Ga2TeSe (R3m, #160), sheet, 1L by SevenNet-0+D3(BJ) (machine-learned potential) -> E_form -0.36 eV atom⁻¹
Cd2GeSiO6 (P21/c, #14) by DFT (PBEsol) -> E_form -1.70 eV atom⁻¹
Mg3Br4Cl2, sheet by PET-MAD-S 1.6 (machine-learned potential) -> E_form -1.94 eV atom⁻¹
HfZr3O8 (I-42m) by DFT (PBE) (remark: doubtful: it includes the strain energy of another functional's geometry) -> E_form -3.44 eV atom⁻¹
Ta3Br6Cl2, sheet by PET-OMAD-S (machine-learned potential) -> E_form -1.07 eV atom⁻¹
Mg2Zn intermetallic (I4/mmm, #139) by PET-OMAD-S (machine-learned potential) -> E_form -0.04 eV atom⁻¹
HfTaNbC3 (hafnium tantalum niobium carbide) (I4mm, #107) by PET-OMat-S (machine-learned potential) -> E_form -0.74 eV atom⁻¹
Sn4SiGe3O16 (Immm, #71) by r²SCAN+rVV10 -> E_form -1.99 eV atom⁻¹
SnPtS4 (tin platinum sulfide) (P2/m, #10), sheet, 1L by DFT-LDA -> E_form -0.50 eV atom⁻¹
Hf3ZrN4 (hafnium zirconium nitride) (Pmmm, #47) by rSCAN (remark: doubtful: it includes the strain energy of another functional's geometry) -> E_form -1.93 eV atom⁻¹
PdSn4 (Ccce) by DFT (PBE) (remark: doubtful: it includes the strain energy of another functional's geometry) -> E_form -0.21 eV atom⁻¹; vs lab value: formation enthalpy = -135 kJ/mol
NbWTe4 (niobium tungsten telluride) (P-6m2, #187) by rev-vdW-DF2 -> E_form -0.24 eV atom⁻¹
AlIn5Te3Se3, sheet by DFT-LDA (remark: doubtful: it includes the strain energy of another functional's geometry) -> E_form -0.34 eV atom⁻¹
Fe2Co2PtNi7 intermetallic (Pmm2, #25) by PET-OMat-S (machine-learned potential) -> E_form -0.07 eV atom⁻¹
Zr2CoNi3Si4 (zirconium cobalt nickel silicide) (C222, #21) by r2SCAN meta-GGA -> E_form -0.83 eV atom⁻¹
Si2As2O (Cmc21) by DFT (PBE) (remark: doubtful: it includes the strain energy of another functional's geometry) -> E_form -0.64 eV atom⁻¹
ZnCuAl4O8 (F-43m) by SevenNet-0 (machine-learned potential) -> E_form -2.48 eV atom⁻¹
HfTeS2 (P21/m, #11), sheet, 1L by DFT (PBE) (remark: doubtful: it includes the strain energy of another functional's geometry) -> E_form -1.07 eV atom⁻¹
Be2Al3GaO8 (beryllium aluminum gallium oxide) (Pm, #6) by DFT (PBEsol) (remark: doubtful: it includes the strain energy of another functional's geometry) -> E_form -2.76 eV atom⁻¹
M'-yttrium tantalate (P2/c, #13) by DFT (PBEsol) (remark: doubtful: it includes the strain energy of another functional's geometry) -> E_form -3.33 eV atom⁻¹; vs lab value: formation enthalpy = -2067 kJ/mol (M' monoclinic, powder, 298 K, oxide melt solution calorimetry with literature oxide enthalpies)
ScCuSi (scandium copper silicide) (P-62m, #189) by r2SCAN meta-GGA (remark: doubtful: it includes the strain energy of another functional's geometry) -> E_form -0.69 eV atom⁻¹
Al2AsSb (R3m, #160) by r2SCAN meta-GGA -> E_form -0.40 eV atom⁻¹
yttrium orthoaluminate (R-3c, #167) by WC (remark: doubtful: it includes the strain energy of another functional's geometry) -> E_form -3.40 eV atom⁻¹; vs lab value: YAlO3 (perovskite, Pnma): formation enthalpy = -1813.4 kJ/mol (298 K)
ScAlN2 (P3m1) by DFT (PBE) -> E_form -1.44 eV atom⁻¹